## CrHfN2 [P-6m2]
LAK results
remark: doubtful
mean Fermi velocity ⟨v_F⟩: 2.658 10⁵ m/s

## C2Mn7V [P4/mmm]
DFT (r2SCAN) results
remark: doubtful
theoretical band gap: 0.00 eV

## InN7Sc6 [Immm]
PET-MAD-S 1.6 (machine-learned potential) results
remark: without LO-TO splitting
maximum zone-center phonon frequency (no LO-TO splitting): 653 cm^-1

## O6Sb2W [Aea2], +2% biaxial strain parallel to (010), zero out-of-plane strain
DFT-PBEsol results
average nearest-neighbour interatomic distance: 1.933 angstrom
shortest Sb–neighbor distance in the first coordination shell: 2.039 angstrom
longest Sb bond length in the first coordination shell: 2.400 angstrom

## ZnAg3 [Cmmm], on the lattice of AuAg3
DFT (r2SCAN) results
remark: doubtful
DOS within ~0.2 eV of E_F: 0.292 states/eV per atom
mean Fermi velocity ⟨v_F⟩: 10.34 10⁵ m/s

## NiPtSi2 [Pmc21], (010)-plane biaxial strain: +1.6%
CHGNet 0.3.0 (machine-learned potential) results
total energy per atom referenced to zero strain: 2.567 meV atom⁻¹
average of the two in-plane principal stresses (tension taken as positive): 1.852 GPa

## AlGaPSb [P3m1]
PBE+D3 results
V/N: 25.0 Å3/atom

## NbO4W [P21/c], at 6 GPa
DFT-PBE results
theoretical band gap: 0.00 eV

## BaO9Pb2Sn3 [P4/mmm]
vdW-DF-cx results
effective mass of electrons: 0.20 m₀

## L12 FeNi3 [Pm-3m]
MEAM (force field) results
G_H: 94.71 GPa
VRH Young's modulus: 242.6 GPa
C11: 287.1 GPa
C12: 133.0 GPa
C44: 108.7 GPa
polycrystalline Poisson's ratio ν (Hill average): 0.281
experimental value: C11 246 GPa (298 K), C12 148 GPa (298 K), C44 124 GPa (298 K)

## Nb2Ru5Ta3 [P4/mmm]
PET-MAD-S 1.6 (machine-learned potential) results
remark: doubtful: it relaxed to a cell whose proportions differ from the given one's by over 8%
B_0: 203 GPa

## Ba3SrTa2O9 [P-3m1]
MACE-MPA-0 (machine-learned potential) results
ΔE_f: -3.13 eV/atom

## fluorite-type strontium chloride, (001)-plane biaxial strain: -1%
DFT-PBEsol results
static dielectric constant ε_0: 7.5
experimental value: unstrained SrCl2 (Fm-3m): static permittivity 9.19 (298 K)

## AsCr3P2Ru3 [Amm2]
DFT-PBE results
net spin moment: 0.00 μ_B/atom

## Nb3Ru6Co2Ni [Pmm2]
PET-OMat-S (machine-learned potential) results
G_H: 107.1 GPa
VRH Young's modulus: 279.5 GPa
polycrystalline Poisson's ratio ν (Hill average): 0.305
v_L (polycrystal): 6.028 km/s
v_t (polycrystal): 3.195 km/s
Θ_D (elastic): 441.1 K

## AuCu3-type lanthanum tristannide
MACE-MPA-0 (machine-learned potential) results
v_L (polycrystal): 3.319 km/s
v_t (polycrystal): 1.746 km/s
Θ_D (elastic): 192.3 K
experimental value: Debye temperature 205 K (calorimetric, experimental value quoted from Bucher et al.)

## SeTeZn2 [P3m1], strained +3% in shear between [11-20] and [1-100]
Stillinger-Weber (force field) results
remark: without LO-TO splitting
maximum zone-center phonon frequency (no LO-TO splitting): 315 cm^-1

## pyrite-type palladium disulfide
PET-OMat-S (machine-learned potential) results
V/N: 17.6 Å3/atom
experimental value: PdS2 (Pbca): volume 18.99 Å³/atom (diffraction)

## Sr2ZrRuO6 [C2/m], +3% uniaxial strain along [100]
RPBE results
theoretical band gap: 0.00 eV

## Na6O2BrI [P4/mmm], -0.5% biaxial strain in the (100) plane
PBE+D4 results
effective mass of electrons: 0.29 m₀

## β-lithium phosphate [Pmn21], (100)-plane biaxial strain: -0.75%
PET-MAD-S 1.6 (machine-learned potential) results
total energy per atom referenced to zero strain: 0.443 meV atom⁻¹
average of the two in-plane principal stresses (tension taken as positive): -1.011 GPa

## Nb2O8TiZr [Pmm2]
revTPSS results
net spin moment: 0.17 μ_B/atom

## SeSn2Te [R-3m]
GW (G0W0@PBE) results
remark: doubtful: the gap is so narrow that the bands may be crossed or inverted
theoretical direct band gap: 0.152 eV

## delta-Ga3Ni5, ε_[100] = +1%, uniaxial
PET-OMat-S (machine-learned potential) results
V/N: 11.9 Å3/atom
experimental value: unstrained Ga3Ni5 (Cmmm): volume 11.92 Å³/atom (diffraction)